Simulation summary

NaLaHf2O6 (sodium lanthanum hafnium oxide) (space group P4/mmm, tetragonal), under 9 GPa pressure; PBEsol; theoretical bandgap: 3.72 eV
intermetallic AgCuAl (space group P3m1, trigonal), under 9 GPa pressure; LDA; mean density of states in a window of roughly ±0.2 eV centred on E_F: 0.283 states/eV per atom; mean carrier speed at the Fermi energy: 9.271 10⁵ m/s
ordered Ba0.5Sr0.5WO4 (space group I-4, tetragonal), +2.25% equibiaxial strain in (001), other strain components zero; PET-OMat-S (machine-learned potential); ΔE vs. the undeformed cell: 6.936 meV per atom; mean biaxial stress (tension positive): 2.788 GPa
CsReN2F2 (space group C2/c, monoclinic), uniaxial strain ε = -1% along [100]; PBEsol; cell parameter a: 9.125 Å; b-axis length: 7.988 Å; cell parameter along the c axis: 6.522 Å; ρ: 5.724 g/cm3; mean NN distance: 2.005 Å; shortest N–X distance (X in the first shell): 1.743 Å
BaGa2HfO6 (barium gallium hafnium oxide) (space group I-42m, tetragonal); SevenNet-0 (machine-learned potential) (remark: without LO-TO splitting); highest-frequency Γ mode without LO–TO splitting: 654 cm^-1
ordered CsGeCl1.5Br1.5 (space group Cm, monoclinic), sheared by +1.5% between the [001] and [010] axes; LDA; ΔE vs. the undeformed cell: 0.230 meV per atom; shear component of the stress tensor: 0.153 GPa
NaMgAs (sodium magnesium arsenide) (space group P4/nmm, tetragonal), under 0.5 GPa pressure; GW (G₀W₀@LDA); theoretical bandgap: 1.69 eV
NiWO4 (space group P2/c), +0.75% biaxial strain in the (001) plane; r2SCAN; m_h* (harmonic average over directions): 2.311 m₀; largest atomic spin magnetic moment: 1.671 μB; ΔE vs. the undeformed cell: 0.958 meV per atom; mean biaxial stress (tension positive): 2.195 GPa; vs lab value: NiWO4 (P2/c): ordered moment 2.25 μB (for Ni, by neutron diffraction, on a single crystal)
ordered CrW0.5Mo0.5N2 (space group P3m1, trigonal), (0001) in-plane biaxial strain of +2.4%; PBE; out-of-plane strain ε_⊥ for the (0001) orientation: -1.188 %
ordered Sn0.75Si0.25O2 (space group P2, monoclinic), uniaxial strain ε = +1% along [100]; PBEsol (remark: doubtful); m_h* (harmonic average over directions): 2.236 m₀
Sn3S4Se2 (space group Cm, monoclinic); PBE+D3(BJ); theoretical direct gap E_g,dir: 0.947 eV
ordered Hf0.4Zr0.6O2 (space group I4/mmm, tetragonal), (001) in-plane biaxial strain of +3%; PBE; cell parameter a: 3.714 Å; cell parameter along the c axis: 25.26 Å; ρ: 7.536 g/cm3; mean NN distance: 2.243 Å; shortest Zr–X distance (X in the first shell): 2.249 Å; longest Zr–X distance (X = first-shell neighbor): 2.251 Å